Calculations on hexagonal niobium arsenide (P$\bar{6}$m2) with r²SCAN+rVV10 yield an average volume per atom of 17.4 Å^3/atom. In the lab, NbAs (I41md) shows a volume of 17.39 Å³/atom (diffraction).
Calculations on alpha-sodium aluminate (R$\bar{3}$m) with G0W0 from r²SCAN yield an offset of the smallest direct gap above the band gap in G0W0 starting from r2SCAN of 0.00 eV.